DFT results

GGA-PBEsol run on Ag2Cu (I4/mmm) finished: resistivity ρ at 300 K = 2.3 micro-ohm cm
r²SCAN run on YPd2ZnGa2 (P-3m1, no. 164) finished: resistivity ρ at 300 K = 25.4 micro-ohm cm
GGA-PBEsol run on TiMo3N4 (P-6m2) finished: resistivity ρ at 300 K = 35.9 micro-ohm cm
GGA-PBEsol run on Pt2CuAl (I4/mmm, no. 139) finished: resistivity ρ at 300 K = 4.2 micro-ohm cm
r²SCAN run on FeB-type TiSi finished: resistivity ρ at 300 K = 20.8 micro-ohm cm; vs observed: resistivity = 60 μΩ cm (300 K)
GGA-PBEsol run on VTi3Si2Ge2 (Pm) finished: resistivity ρ at 300 K = 41.7 micro-ohm cm
GGA-PBEsol run on BaCo2GeP (I4mm, no. 107) finished: resistivity ρ at 300 K = 25.6 micro-ohm cm
r²SCAN run on Zr4CN3 (P2/m, no. 10) finished: resistivity ρ at 300 K = 27.1 micro-ohm cm
r²SCAN run on Ca2Pd (I4/mcm, no. 140) finished: resistivity ρ at 300 K = 15.9 micro-ohm cm
GGA-PBEsol run on Hf2PdAl3 (R-3m, no. 166) finished: resistivity ρ at 300 K = 35.9 micro-ohm cm
r²SCAN run on Sc3IrRh2Ga3 (P-62m, no. 189) finished: resistivity ρ at 300 K = 37.3 micro-ohm cm
r²SCAN run on LuNiZn4 (P-6m2) finished: resistivity ρ at 300 K = 24.1 micro-ohm cm
GGA-PBEsol run on hcp Hf, (10-10)-plane biaxial strain: -1% finished: resistivity ρ at 300 K = 29.8 micro-ohm cm; vs observed: unstrained Hf (P63/mmc): resistivity = 32 μΩ cm (298 K)
r²SCAN run on ZnIr2Sn2 (P-3m1, no. 164) finished: resistivity ρ at 300 K = 16.1 micro-ohm cm
GGA-PBEsol run on Sc6Sn2C (P-3m1, no. 164), lattice parameters set to Sc6Sn2O values finished: resistivity ρ at 300 K = 68.7 micro-ohm cm
r²SCAN run on V2Al (I4/mmm, no. 139) finished: resistivity ρ at 300 K = 28.3 micro-ohm cm